First-principles data

HSE06 predicts that LiClO4 (Pnma) has a calculated lowest direct bandgap of 8.43 eV.
When BiB3O6 (C2) is measured, the bulk modulus is 38 GPa (high-pressure powder XRD). revPBE+D3 gives α-bismuth triborate (C2, no. 5) a K0 of 48 GPa.
Experiment gives Ti2SnC (P63/mmc) a bulk modulus of 152 GPa (211 MAX phase, hexagonal, powder, 300 K, high-pressure synchrotron XRD in DAC). PET-OMat, Reuss's bound at 300 K, on a structure that the potential relaxed and DFT didn't predicts that titanium tin carbide MAX phase (P63/mmc, no. 194) has a K0 of 123 GPa.
Experimentally, TiN (Fm-3m) has a C44 of 163 GPa (cubic). LAK predicts that delta-titanium nitride has an elastic constant C33 of 602 GPa, an elastic constant C44 of 173 GPa and an elastic constant C66 of 173 GPa.
In the lab, Ba2YInTe5 (Cmc21) shows a band gap of 1.36 eV (powder, diffuse reflectance). PBE0 gives Ba2YInTe5 (Cmc21, no. 36) (geometry: r2SCAN-rVV10) a calculated lowest direct bandgap of 2.02 eV.
In the lab, Cs4PbBr6 (R-3c) shows an optical gap of 3.9 eV (Pb2+ A-band transition energy). rVV10 predicts that zero-dimensional perovskite tetracesium lead hexabromide (R-3c, no. 167) has a calculated lowest direct bandgap of 3.66 eV.
B3LYP predicts that Bi2I4O13 (P212121, no. 19) has a calculated VBM–CBM gap of 4.97 eV.
PBEsol, harmonic, on the crystal relaxed again in that predicts that skutterudite cobalt triarsenide (remark: without LO-TO splitting) has a top zone-centre optical mode of 326 cm-1.
In experiments on RuGe (P213), the band gap is 0.15 eV (B20 cubic, ceramic, electrical resistivity). optB86b-vdW gives B20 RuGe a calculated lowest direct bandgap of 0.24 eV.
In the lab, CuI (F-43m) shows a highest zone-centre phonon of 126 cm⁻¹ (300 K, inelastic neutron scattering). HSE06 gives γ-copper(I) iodide (remark: without LO-TO splitting) a top zone-centre optical mode of 122 cm-1.
When FeB (Pnma) is measured, the Young's modulus is 343 GPa (298 K) and the Poisson's ratio is 0.15. r2SCAN+rVV10 predicts that beta-iron monoboride (Pnma, no. 62) has an isotropic shear modulus of 167 GPa, an aggregate Young's modulus of 408 GPa, an isotropic Poisson's ratio of 0.219, an elastic constant C11 of 364 GPa, an elastic constant C12 of 180 GPa and an elastic constant C13 of 127 GPa.
Experiment gives ScPt (Pm-3m) a = 3.27 Å (CsCl type). r2SCAN0 gives B2 ScPt (Pm-3m, no. 221) a lattice parameter a of 3.277 Å.
revPBE gives cobalt diphosphide (P21/c, no. 14) a volume per atom of 13.3 A^3/atom.
revPBE+D3 gives zinc-blende beryllium telluride a volume per atom of 21.3 A^3/atom.
HSE06+D3 gives SrIn2As2 (P63/mmc, no. 194) an isotropic shear modulus of 34.9 GPa, an aggregate Young's modulus of 86.8 GPa, an isotropic Poisson's ratio of 0.244, an elastic constant C11 of 106 GPa, an elastic constant C12 of 32.1 GPa and an elastic constant C13 of 32.4 GPa.
r2SCAN+rVV10 predicts that YAuGe (P63mc, no. 186) has a cohesive energy of 5.00 eV atom⁻¹.